Calculations on orthorhombic AuCuSn2 [Imm2] with PET-OMat-S (machine-learned potential) yield a volume per atom of 21.7 Å3/atom.
Calculations on monoclinic Sn2SiGe3N8 [Pm] with PBEsol yield a volume per atom of 13.1 Å3/atom.
Calculations on CaC2-type BaO2 with r2SCAN yield a volume per atom of 16.6 Å3/atom. When it is measured, the volume is 16.52 Å³/atom (diffraction).
Calculations on rhombohedral PbZnSe2 [R3m] with PBE+D3(BJ) yield a volume per atom of 28.1 Å3/atom.
With PBEsol, we obtain for rhombohedral LaIr3 [R-3m] a volume per atom of 18.1 Å3/atom.
Calculations on cubic K3TlCl4 [Pm-3m] with PBE yield a volume per atom of 33.1 Å3/atom.
With GFN1-xTB (tight binding), we obtain for monoclinic GeCSi6 [Pm] a volume per atom of 19.2 Å3/atom.
With PBE, we obtain for Al8C3SiGe2 [Cm] a volume per atom of 16.2 Å3/atom.